Simulation summary

cubic Tl3TaS4 [I-43m, cubic]
functional: SOGGA11
average volume per atom: 41 Å³/atom
observed: volume 28.20 Å³/atom (diffraction)

Gd2BiO2 [I4/mmm]
functional: HSE12
average volume per atom: 21 Å³/atom

tetragonal Ba2CrVSO5 [I4mm, tetragonal]
functional: DFT (PBEsol)
remark: not the ground state
average volume per atom: 13 Å³/atom

trigonal HfZr2O6 [P-31m, trigonal]
functional: r2SCAN meta-GGA
average volume per atom: 13 Å³/atom

cubic LiBa2TiO6 [Fm-3m, cubic]
functional: SOGGA
remark: doubtful
average volume per atom: 13 Å³/atom

pyrite-type GeN2, external pressure of 20 GPa
functional: r2SCAN meta-GGA
average volume per atom: 8 Å³/atom

cubic TiRh7 [Fm-3m, cubic], +3% equibiaxial strain in (001)
functional: HSEsol
average volume per atom: 14 Å³/atom

3R-MoSe2 [R3m], -0.75% uniaxial strain along [11-20]
functional: rev-vdW-DF2
average volume per atom: 20 Å³/atom

monoclinic AuAlS2 [C2/c, monoclinic], -1.5% equibiaxial strain in (001)
functional: PBEsol+D3
average volume per atom: 18 Å³/atom

hexagonal La2Ni3Ge [P-6m2, hexagonal], -1% equibiaxial strain in (0001)
functional: MS0
average volume per atom: 19 Å³/atom

NaAg2ScCl6 [R-3], +1% uniaxial strain along [1-100]
functional: DFT (PBEsol)
average volume per atom: 23 Å³/atom

tetragonal InHfZn [I4mm, tetragonal]
functional: PET-OMat-S (machine-learned potential)
average volume per atom: 20 Å³/atom

orthorhombic Ga5PAs3Sb [Imm2, orthorhombic]
functional: DFT (PBEsol)
average volume per atom: 23 Å³/atom

monoclinic ZrTiAu2Al2 [C2/m, monoclinic]
functional: HSE06 hybrid DFT
average volume per atom: 17 Å³/atom

cubic MnFeNiGa [F-43m, cubic], external pressure of 10 GPa
functional: HSE06 hybrid DFT
remark: doubtful
average volume per atom: 12 Å³/atom

orthorhombic ScOF [Pnma, orthorhombic]
functional: DFT-LDA
average volume per atom: 11 Å³/atom
observed: ScOF (P21/c): volume 11.46 Å³/atom (diffraction)